Compound & Space group & Theory & V/N [Å^3/atom] & observed \\
\hline
Ca$_{2}$NbNi$_{3}$Sb$_{3}$ & Imm2, #44 & DFT (PBE) & 21 & - \\
LaRhSi2 & Cmcm & r2SCAN meta-GGA & 19 & - \\
GaAl$_{3}$ & R$\bar{3}$m, #166 & r2SCAN meta-GGA & 16 & - \\
Co$_{5}$O$_{4}$(PO$_{4}$) & I$\bar{4}$m2, #119 & r2SCAN meta-GGA & 10 & - \\
RbTaTe$_{3}$ & C222$_{1}$, #20 & r2SCAN meta-GGA & 35 & - \\
monoclinic Cu2Fe2TeSeS2 & C2 & DFT (PBEsol) & 19 & - \\
NaCoAsO$_{4}$ & P2$_{1}$, #4 & DFT (PBE) & 16 & - \\
SmMg3N3 & R3m & r2SCAN meta-GGA & 14 & - \\
NaLi$_{4}$Ba & P6$_{3}$mc, #186 & r2SCAN meta-GGA & 31 & - \\
Lu$_{2}$ZrO$_{3}$F$_{4}$ & Cm, #8 & r2SCAN meta-GGA & 12 & - \\
MgBe$_{2}$P$_{2}$ & P$\bar{3}$m1, #164 & HSE06 hybrid DFT & 14 & - \\
Ag$_{2}$SrO$_{2}$ & I4$_{1}$/amd, #141 & r²SCAN+rVV10 & 16 & - \\
NdInSb2 & Cmcm & r²SCAN+rVV10 & 30 & - \\
scandium oxide fluoride (ScOF) & I$\bar{4}$m2, #119 & HSE06 hybrid DFT & 14 & ScOF (P21/c): volume 11.46 Å³/atom (diffraction) \\
LaNi2Al3 & Cmcm & r2SCAN meta-GGA & 17 & volume 17.06 Å³/atom (diffraction) \\
Ag$_{2}$Te$_{4}$IBr & C2, #5 & r²SCAN+rVV10 & 33 & - \\